θ-Fe4Al13 by revPBE+D3 → a-axis length 15.215 angstrom, b 7.884 angstrom, unit-cell edge length c 12.218 angstrom, angle between the a and c axes 107.69 deg; vs experiment: a = 15.495, b = 8.084, c = 12.491 Å (monoclinic, powder XRD, on the paper's own axes)
RbBa2P5O15 (Pc, monoclinic) by BEEF-vdW → a-axis length 8.890 angstrom, b 7.466 angstrom, unit-cell edge length c 14.184 angstrom, angle between the a and c axes 128.61 deg
CoPt3 (Pm-3m, cubic) by r²SCAN0 → a-axis length 3.879 angstrom; vs experiment: a = 3.831 Å (Cu3Au (L1_2) type, ordered at 700 C)
cubic Laves phase TaCo2 by DFT (PBE) → a-axis length 6.726 angstrom; vs experiment: a = 6.765 Å (MgCu2 type)
L12 YPd3 by SCAN → a-axis length 4.080 angstrom; vs experiment: a = 4.069 Å
anatase TiO2 by vdW-DF3-opt2 → a-axis length 3.789 angstrom, unit-cell edge length c 9.554 angstrom; vs experiment: a = 3.784, c = 9.514 Å (anatase)
alpha-BeSO4 by DFT (PBEsol) → a-axis length 4.537 angstrom, unit-cell edge length c 6.927 angstrom; vs experiment: a = 4.493, c = 6.894 Å (tetragonal)
hexagonal InGaO3 (P63/mmc) by r2SCAN meta-GGA → a-axis length 3.324 angstrom, unit-cell edge length c 12.059 angstrom; vs experiment: a = 3.31, c = 12.039 Å (database record of J. Inorg. Nucl. Chem. 30)
orthorhombic Ca2Ge by vdW-DF2 → a-axis length 7.810 angstrom, b 4.894 angstrom, unit-cell edge length c 9.130 angstrom; vs experiment: a = 7.734, b = 4.834, c = 9.069 Å (diffraction, on the paper's own axes)
spinel CoCr2O4 (Fd-3m) by DFT-LDA → a-axis length 8.098 angstrom; vs experiment: a = 8.332 Å (spinel, X-ray diffraction)
CsSmGeSe4 (P212121, orthorhombic) by HSEsol → a-axis length 6.735 angstrom, b 7.031 angstrom, unit-cell edge length c 18.292 angstrom; vs experiment: a = 6.707, b = 7.067, c = 18.334 Å (298 K, diffraction, on the paper's own axes)
NaCl-type AgF by RPBE → a-axis length 5.165 angstrom; vs experiment: a = 4.92 Å (rocksalt, 298 K)
pyrite-type MnTe2 (Pa-3, cubic) by r2SCAN meta-GGA → a-axis length 6.951 angstrom; vs experiment: a = 6.951 Å (pyrite)
NaInTe2 (I4/mcm, tetragonal) by rev-vdW-DF2 → a-axis length 8.289 angstrom, unit-cell edge length c 7.208 angstrom; vs experiment: a = 8.33 Å
D022 VPt3 by DFT (PBE) → a-axis length 3.889 angstrom, unit-cell edge length c 7.919 angstrom; vs experiment: a = 3.846, c = 7.796 Å
CrF2 (P21/c) by rev-vdW-DF2 → a-axis length 3.639 angstrom, b 4.642 angstrom, unit-cell edge length c 5.492 angstrom, angle between the a and c axes 121.04 deg; vs experiment: a = 3.513, b = 4.713, c = 5.565 Å (293 K, powder XRD, on the paper's own axes)
paraelectric CsH2PO4 by optB86b-vdW → a-axis length 4.921 angstrom, b 6.239 angstrom, unit-cell edge length c 7.819 angstrom, angle between the a and c axes 108.28 deg; vs experiment: a = 7.907, b = 6.388, c = 4.888 Å (monoclinic, paraelectric room-temperature phase, 300 K, powder X-ray diffraction, on the paper's own axes)
Sr-åkermanite (Sr2MgSi2O7) (P-421m, tetragonal) by revPBE+D3 → a-axis length 8.031 angstrom, unit-cell edge length c 5.185 angstrom; vs experiment: a = 8.011, c = 5.164 Å (293 K, diffraction)
Cs2Cd3Te4 (Ibam) by optB86b-vdW → a-axis length 6.723 angstrom, b 13.170 angstrom, unit-cell edge length c 15.406 angstrom; vs experiment: a = 6.667, b = 13.01, c = 15.39 Å (diffraction, on the paper's own axes)
orthorhombic TbMnO3 by HSE06+D3 → a-axis length 5.817 angstrom, b 7.302 angstrom, unit-cell edge length c 5.237 angstrom; vs experiment: a = 5.3, b = 5.853, c = 7.399 Å (orthorhombic perovskite, single crystal, Pbnm setting, single-crystal X-ray diffraction, on the paper's own axes)
NaB15 (Imma) by AM05 → a-axis length 5.817 angstrom, b 10.268 angstrom, unit-cell edge length c 8.352 angstrom; vs experiment: a = 5.847, b = 10.298, c = 8.415 Å (diffraction, on the paper's own axes)
rock-salt LiBr (Fm-3m) by DFT (PBE) → a-axis length 5.505 angstrom; vs experiment: a = 5.5 Å (rock-salt, powder X-ray diffraction)
Th3P4-type La3Se4 by DFT-LDA → a-axis length 8.878 angstrom; vs experiment: a = 9.048 Å (Th3P4 type)
orthoferrite YbFeO3 by r²SCAN+D3 → a-axis length 5.551 angstrom, b 7.511 angstrom, unit-cell edge length c 5.205 angstrom; vs experiment: a = 5.557, b = 7.57, c = 5.233 Å (diffraction, on the paper's own axes)